| formula | space group | case | functional | average volume per atom [Å^3/atom] | lab value |
|---|---|---|---|---|---|
| AlB3N4 | Imm2 | at 4.5 GPa | r²SCAN+D3(BJ) | 9 | - |
| HfNbO6Pb2 | P4mm | at p = 10 GPa | DFT (PBE) | 13 | - |
| CHfN2Ti2 | P3m1 | (0001) plane strained biaxially by +1% | vdW-DF2 | 11 | - |
| MoGeSi | I4mm | +0.75% uniaxial strain along [001] | DFT (PBE) | 15 | - |
| ClCuGaP | R3m | +1.5% [0001] uniaxial strain | DFT (PBE) | 21 | - |
| PdIn | Pm-3m | - | DFT (PBE) | 18 | - |
| tetrataenite (FeNi) | - | - | DFT (PBE) | 11 | volume 11.49 Å³/atom (diffraction) |
| O6Si2Sn | C2 | -1% [100] uniaxial strain | MACE-MPA-0+D3(BJ) (machine-learned potential) | 14 | - |
| AgF6Sn | P-1 | - | DFT (PBEsol) | 15 | volume 14.73 Å³/atom (diffraction) |
| β-FeB | Pnma | -1.2% biaxial strain in the (001) plane | DFT (PBE) | 8 | unstrained FeB (Pnma): volume 8.23 Å³/atom (300 K, diffraction) |
| Zr2Mo3C3Sn2 | P3m1 | at 6 GPa | DFT (PBE) | 17 | - |
| B4Fe2Mo | Immm | - | DFT (PBEsol) | 8 | volume 8.47 Å³/atom (diffraction) |
| fct CoPt | - | - | MEAM (force field) | 14 | volume 13.34 Å³/atom (diffraction) |
| SrCuNiAs2 | I-4m2 | +0.75% biaxial strain in the (110) plane | PET-OMat-S (machine-learned potential) | 18 | - |
| Ge4HfO16Si2Sn | Cm | (100) plane strained biaxially by -3% | r2SCAN meta-GGA | 9 | - |
| Li8VO6 | R-3 | - | DFT-LDA | 8 | - |